[SevenNet-l3i5+D3(BJ) (machine-learned potential)] In2S3 [R-3m]: K0 = 40 GPa; vs experimental value: In2S3 (I41/amd): bulk modulus = 57 GPa (powder, 300 K, synchrotron X-ray diffraction in a diamond anvil cell)
[MACE-MPA-0 (machine-learned potential)] YMn₂Ge₂C [P4/mmm, #123]: K0 = 144 GPa
[LDA] KAg₂BN₂ [I4/mmm, #139]: K0 = 95 GPa
[MACE-MPA-0 (machine-learned potential)] HfNb [C2/m, #12]: K0 = 115 GPa
[r2SCAN] In₂GaSb₃ [P3m1, #156]: K0 = 45 GPa
[MACE-MPA-0 (machine-learned potential)] CaTiO2Te [P3m1]: K0 = 78 GPa
[SevenNet-0 (machine-learned potential)] cubic CaTiO3 [Pm-3m]: K0 = 176 GPa; vs experimental value: CaTiO3 (Pnma): bulk modulus = 171 GPa (high-pressure diffraction)
[SevenNet-0+D3(BJ) (machine-learned potential)] Y₂GaAlO₆ [R3, #146]: K0 = 148 GPa
[GFN1-xTB (tight binding)] Pb₃CdTe₄ [R3̄m, #166]: K0 = 77 GPa
[PBEsol] NaGaTe₂ [I4/mcm, #140], cell parameters taken from NaInTe₂: K0 = 17 GPa
[MACE-MPA-0 (machine-learned potential)] LiHgB₂C₂ [P3̄m1, #164] (remark: doubtful: it relaxed to a cell whose proportions differ from the given one's by over 8%): K0 = 96 GPa
[PBE+D3(BJ)] Cu [Fm-3m]: K0 = 163 GPa; vs experimental value: bulk modulus = 138 GPa (293 K, 99.9% purity)
[MACE-MPA-0+D3(BJ) (machine-learned potential)] PbSi₅N₈ [R3̄m, #166]: K0 = 247 GPa
[PBEsol] RhCd₂ [P4/mmm, #123]: K0 = 104 GPa
[PBE] TiN: K0 = 277 GPa; vs experimental value: bulk modulus = 318 GPa (rock-salt)
[MACE-MPA-0 (machine-learned potential)] RbYOSe [Pmm2, #25], cell parameters taken from RbLaOSe: K0 = 25 GPa
[MACE-MPA-0 (machine-learned potential)] Bi₂RuAlO₆ [P4/mmm, #123]: K0 = 182 GPa
[PBE+D3(BJ)] Bi2O2Te [I4/mmm]: K0 = 77 GPa
[PET-OMAD-S (machine-learned potential)] Cd₄HgSe₂Te₃ [Imm2, #44]: K0 = 44 GPa
[MACE-MPA-0 (machine-learned potential)] FeNiC₂O₆ [R3̄, #148] (remark: not the ground state): K0 = 114 GPa
[PBE] YZnGaO₄ [R3m, #160]: K0 = 146 GPa
[PET-MAD-S 1.6 (machine-learned potential)] PdCd₃ [Pm3̄m, #221], cell parameters taken from ZrCd₃: K0 = 49 GPa
[MACE-MPA-0 (machine-learned potential)] FeInO3 [R32]: K0 = 168 GPa
[PBE] ScGaN₂ [R3̄m, #166]: K0 = 201 GPa
[rigid-ion Morse (force field)] MgCoO₂ [P3m1, #156] (remark: not the ground state): K0 = 117 GPa
[RPBE] rocksalt ZrN [Fm3̄m, #225]: K0 = 239 GPa; vs experimental value: bulk modulus = 248 GPa
[PBE] ZrSiN2O [P21]: K0 = 86 GPa
[SevenNet-0 (machine-learned potential)] CdSc2O4 [Fd-3m]: K0 = 134 GPa
[PET-OMat-S+D3(BJ) (machine-learned potential)] TiSiC2 [P3m1]: K0 = 184 GPa
[MACE-MPA-0 (machine-learned potential)] SrGa₃ [Pm3̄m, #221]: K0 = 34 GPa
[LDA] Li8TiO6 [P63cm]: K0 = 85 GPa
[r2SCAN] SnSi₅C₆ [P3m1, #156]: K0 = 206 GPa